Pd7Co2Te6 [C2] by r²SCAN → compression modulus 80 GPa
Cu5O4 [P4/mbm] by r2SCAN+U → compression modulus 148 GPa
Li4Si3B4F28 [I-43m] by r²SCAN → compression modulus 21 GPa
V5O8 [Pbca] by r2SCAN+U → compression modulus 220 GPa
Hf2Mo2C3 [C2/m] by r²SCAN → compression modulus 223 GPa
BiSb [C2/m] by r2SCAN+rVV10 → compression modulus 27 GPa
Sr2LaTaO6 [P21/c] by r²SCAN → compression modulus 134 GPa
NaAgF2 [R-3m] by r²SCAN → compression modulus 62 GPa
Mn2IrPd5 [P4/mmm] by r²SCAN → compression modulus 178 GPa
NbTa2O8 [C2/m] by r²SCAN → compression modulus 194 GPa
Ti2NiN3 [C2/m] by r²SCAN → compression modulus 225 GPa
Li3CoFeS4 [P1] by r²SCAN → compression modulus 46 GPa
InZn2AsN4 [Pmn21] by r²SCAN → compression modulus 163 GPa
Al3MnMg2 [Ama2] by r²SCAN → compression modulus 69 GPa
Mg2P2O6·10H2O [P-1] by r2SCAN+rVV10 → compression modulus 44 GPa
Th3Pr [Pm-3m] by r²SCAN → compression modulus 48 GPa
Mn2VTi3C [Fd-3m] by PBEsol → compression modulus 208 GPa
VTi3O5 [Cm] by r²SCAN → compression modulus 193 GPa
FeMnN2 [P-4m2] by r²SCAN → compression modulus 160 GPa
hexagonal FeGe by r²SCAN → compression modulus 116 GPa [measured: bulk modulus 135 GPa (hexagonal kagome parent cell, single crystal, high-pressure single-crystal XRD)]
CaLiSeI [P63mc] by r²SCAN → compression modulus 26 GPa
pyrite-type SiN2 by r²SCAN → compression modulus 357 GPa [measured: bulk modulus 354 GPa]
AlAgTe2 [I-42d] by r²SCAN → compression modulus 47 GPa
Mn4VNb [F-43m] by PBEsol → compression modulus 269 GPa
PtY2As2 [R-3m] by r²SCAN → compression modulus 103 GPa
ZrTcO4 [P2/c] by r²SCAN → compression modulus 203 GPa
ZnMn2MgGe2 [P4mm] by r²SCAN → compression modulus 70 GPa
Ga3Ru4Cr [I4/mmm] by r²SCAN → compression modulus 221 GPa
YCeO3 [Pnma] by r²SCAN → compression modulus 144 GPa
Li2Cr2B4O12H3 [Pc] by r2SCAN+U → compression modulus 131 GPa
spinel V3O4 by r²SCAN → compression modulus 201 GPa
Cu3FeRh4O9 [P-6m2] by r2SCAN+U → compression modulus 193 GPa